Computed values

Crystal  Space group  Case  expt.  Functional  Remark  Result
Ga₄Hg₃PdBa₂  P4̄m2  -  -  PET-OMat-S (machine-learned potential)  -  atomic volume 25 A^3/atom
Ni2AuSn4  R-3m  -  -  PET-OMat-S (machine-learned potential)  -  enthalpy of formation -0.2 eV atom⁻¹
HfAl₂MgO₆  R3  -  -  HSE06 hybrid DFT  -  atomic volume 10 A^3/atom
C₂₂H₁₀Cl₄N₂  P1̄  -  -  HSE06+D3  -  largest C–ligand distance in the first coordination shell 1.434 Å
W₂Ba₃N₆  I4/mmm  -  -  TPSS  -  average DOS within approximately ±0.4 eV of the Fermi level 0.141 states/eV per atom
Rh₂MnMg  Fm3̄m  on the lattice of MgTaRh2  -  HSE06 hybrid DFT  -  net spin moment 1.2 Bohr magnetons per atom
LuSbO₃  R3m  -  -  MACE-MPA-0 (machine-learned potential)  -  enthalpy of formation -2.6 eV atom⁻¹
VAg₃Sc₃Te₈  R3̄m  at 3 GPa  -  GGA-PBEsol  -  unit-cell edge length a 7.822 Å; c lattice constant 21.21 Å; crystallographic density Dx 6.783 g/cm³; mean nearest-neighbor separation 2.812 Å; min. Ag–1NN distance 2.881 Å; largest Ag–ligand distance in the first coordination shell 2.892 Å
Co₇Mn₆  R3̄m  -  -  SevenNet-l3i5 (machine-learned potential)  without LO-TO splitting  maximum zone-center phonon frequency (no LO-TO splitting) 481 1/cm
minium (Pb₃O₄)  -  -2.4% uniaxial strain along [110]  unstrained Pb3O4 (P42/mbc): volume = 18.20 Å³/atom (293 K, diffraction)  PET-OMat-S (machine-learned potential)  -  atomic volume 19 A^3/atom
Ga₃Zn₄CuY₂  P4̄m2  -  -  SCAN  -  average DOS within approximately ±0.2 eV of the Fermi level 0.307 states/eV per atom
Co3Sb  Pm-3m  -  -  PBEsol+DMFT  -  maximum PM-phase persistent d-shell moment 0.437 μB; maximum short-time (τ = 0) d-shell moment 1.460 μB; ratio of the quasiparticle effective mass to the band mass 1.858
C2N2O6S2  C2/c  at 4.5 GPa  -  DFT-LDA  -  electron effective mass m* 2.74 m_0
AlNb₂V₃  P4/mmm  -  -  AM05  -  calculated energy gap 0.0 eV
Ge₂S₃Se  -  nanosheet, on the lattice of Sn2S3Se  -  HSE06 hybrid DFT  -  electron affinity (EA) 5.8 eV
Sc3TaCo4  P4/mmm  +2% biaxial strain in the (001) plane, other dimensions held  -  TPSS  -  calculated energy gap 0.0 eV
Cu3Al5  C2/m  at 8 GPa  -  optB88-vdW  -  calculated energy gap 0.0 eV
Cu₄P₃Te₄  P1̄  -  -  GGA-PBEsol  -  atomic volume 22 A^3/atom
NaCdF3  Pm-3m  -  -  GGA-PBEsol  -  enthalpy of formation -2.2 eV atom⁻¹
NbTa₃Zr₂N₂  P4mm  -0.8% biaxial strain in the (001) plane  -  PBEsol+SOC  -  calculated energy gap 0.0 eV
Fe2Co2In  R-3m  -  -  PET-OMat-S (machine-learned potential)  -  atomic volume 13 A^3/atom
AlNiGe  F4̄3m  -  -  rSCAN  doubtful: it includes the strain energy of another functional's geometry  enthalpy of formation -0.4 eV atom⁻¹
Fe2WCSn  P4/mmm  +2% biaxial strain in the (001) plane, other dimensions held  -  GGA-PBEsol  -  average DOS within approximately ±0.2 eV of the Fermi level 0.645 states/eV per atom; near-EF spin polarization -46.97 %; highest spin magnetic moment among all atomic sites 1.902 μB; M_orb for the most magnetic atomic species 0.081 μB; elastic strain energy 15.27 meV/atom; mean in-plane stress (negative in compression) 9.385 GPa
PdMn  P4/mmm  at 12 GPa  PdMn (P4/mmm) at ambient pressure: volume = 14.84 Å³/atom (diffraction)  rVV10  not the ground state  atomic volume 14 A^3/atom
SnAu₂Cu₂  P3m1  -  -  MS0  doubtful  average DOS within approximately ±0.2 eV of the Fermi level 0.353 states/eV per atom
Au₂GeSe₃  Cc  -  -  PET-OMAD-S (machine-learned potential)  -  minimum optical phonon frequency ω_min at the Γ point (imaginary modes negative) 26.10 1/cm
MoRh8  I4/mmm  -  -  PBEsol+DMFT  -  maximum PM-phase persistent d-shell moment 0.112 μB; maximum short-time (τ = 0) d-shell moment 1.781 μB; ratio of the quasiparticle effective mass to the band mass 1.198
CaSe2  C2/c  -  -  r2SCAN meta-GGA  -  enthalpy of formation -1.4 eV atom⁻¹
Zn₂Au₂La  I4/mmm  -  -  PBEsol+D3(BJ)  -  average DOS within approximately ±0.2 eV of the Fermi level 0.590 states/eV per atom
Cu5Zn4Sn  P4/mmm  -  -  PET-OMAD-S (machine-learned potential)  -  minimum optical phonon frequency ω_min at the Γ point (imaginary modes negative) 40.46 1/cm
Sn₄K₄As₂SbP  Cm  on the lattice of K4Pb4As2SbP  -  GGA-PBEsol  -  electron effective mass m* 0.53 m_0
PbMg7S6Se2  P3m1  -  -  GGA-PBEsol  -  enthalpy of formation -1.2 eV atom⁻¹